Computed values

Q: What does r²SCAN give for Ti2PtNiGe2 (R3m) (-1% uniaxial strain along [0001])?
A: The atomic volume is 16.1 Å3/atom.

Q: What does PBEsol give for Cd4HgTe5 (R3m) (+1.5% shear strain between [11-20] and [0001])?
A: The lowest optical phonon frequency at Γ (imaginary shown as negative) is 17.91 cm-1.

Q: What does MACE-MPA-0 (machine-learned potential) give for calcium nickel germanide (CaNiGe) (#129)?
A: The heat of formation is -0.55 eV atom⁻¹.

Q: What does r²SCAN give for indium aluminum gallium nitride (InAl₃Ga₂N₆) (#8) (biaxial ε_∥ = -1.5%, (001) plane)?
A: The atomic volume is 11.2 Å3/atom.

Task: estimate the PET-OMat-S (machine-learned potential) result for intermetallic Nb₅Au (#123).
Answer: atomic volume 18.3 Å3/atom

Task: estimate the r²SCAN result for intermetallic BaAl (#221) (constrained to the BaMg lattice).
Answer: mean NN distance 3.786 angstrom and average distance from the Al site to its 8 nearest neighbors 3.786 angstrom

Task: estimate the LDA result for intermetallic PtCu₂ (#225) (constrained to the PtAl₂ lattice).
Answer: computed band gap 0.00 eV

Q: What does PBEsol give for F₅Fr₂NbO (#107) (-4.5% [100] uniaxial strain, lateral dimensions fixed)?
A: The computed band gap is 4.48 eV.

Q: What does LDA give for intermetallic RuCoGa₂ (#123) (constrained to the RuPtGa₂ lattice)?
A: The total magnetic moment per atom is 0.06 μ_B/atom.

Q: What does r²SCAN+D3(BJ)-ATM give for intermetallic Ta₄Mo₃Pt (#47)?
A: The average DOS within approximately ±0.4 eV of the Fermi level is 0.577 states/eV per atom.

In the lab, unstrained Cu2S3Si (Cc) shows a band gap of 2.56 eV (powder).
Task: estimate the HSE06 result for monoclinic Cu₂S₃Si (+2.4% uniaxial deformation along [001]).
Answer: computed minimum direct band gap 2.314 eV, strain energy per atom 3.264 meV/atom and σ_uniaxial (tensile > 0) 2.464 GPa

Q: What does HSE06 give for Zr5Li (P4/mmm)?
A: The lowest optical phonon frequency at Γ (imaginary shown as negative) is 53.76 cm-1.